Simulation summary

Al3GaAs4 in Pmm2 | HSE06 | formation energy from the elements -0.59 eV per atom
Zn5S2Te3 in Imm2 | PBEsol (remark: without LO-TO splitting) | highest phonon wavenumber at q = 0 (without LO–TO splitting) 300 1/cm
ZnCa3O4 in Pm | PBEsol | static dielectric constant ε0 11.9
Mg2TaN3 in C2/m | PET-OMAD-S (machine-learned potential) | K0 188 GPa
Bi3Sr2 in C2/m | r2SCAN | V/N 35.7 Å³/atom; vs measured: Bi3Sr2 (Pnna): volume 35.03 Å³/atom (diffraction)
stannite Cu2ZnGeSe4 in I-42m, -3.6% uniaxial strain along [100] | r2SCAN | E_strain 4.420 meV/atom | longitudinal stress in uniaxial tension (+) or compression (−) -1.742 GPa
K6O2Se in P-31m | LDA | formation energy from the elements -1.21 eV per atom
VGa3O7 in R3m, +2% (11-20) biaxial strain | PBEsol | V/N 12.1 Å³/atom